Computed values

4H-ZnS (P6$_3$mc) | PET-MAD-S 1.6 (machine-learned potential) | volume: 19.6 Å³ per atom; vs observed: volume 19.81 Å³/atom (4-layer polytype, diffraction)